First-principles data

| Crystal | Space group | Case | Method | Result | measured |
|---|---|---|---|---|---|
| CoGeNiSi | P21, #4 | under uniaxial strain of +2.4% in the [100] direction | PBE | unit cell dimension a 4.671 Å; b lattice parameter 4.552 Å; lattice constant c 4.542 Å; volumetric mass density 7.511 g/cm3; nearest-neighbor distance averaged over all atoms 2.355 Å; shortest Co–neighbor distance in the first coordination shell 2.315 Å | - |
| Mo2S2Sb | P21/m, #11 | - | PBE | unit cell dimension a 6.601 Å; b lattice parameter 3.199 Å; lattice constant c 9.524 Å; volumetric mass density 6.494 g/cm3; nearest-neighbor distance averaged over all atoms 2.466 Å; β (conventional cell) 106.1 ° | a = 6.509, b = 3.182, c = 9.355 Å (powder X-ray diffraction, on the paper's own axes) |
| AlB3N2P2 | R3m, #160 | 9 GPa | PBEsol | unit cell dimension a 3.000 Å; lattice constant c 29.34 Å; volumetric mass density 3.254 g/cm3; nearest-neighbor distance averaged over all atoms 1.770 Å; shortest Al–neighbor distance in the first coordination shell 1.839 Å; longest Al–neighbour distance in the first coordination sphere 1.881 Å | - |
| CuS3Ta | Pnma, #62 | under uniaxial strain of -1.5% in the [001] direction | PBEsol | unit cell dimension a 9.447 Å; b lattice parameter 3.471 Å; lattice constant c 11.51 Å; volumetric mass density 5.993 g/cm3; nearest-neighbor distance averaged over all atoms 2.264 Å; shortest S–neighbor distance in the first coordination shell 2.248 Å | CuS3Ta (Pnma): a = 9.49, b = 3.53, c = 11.82 Å (diffraction, on the paper's own axes) |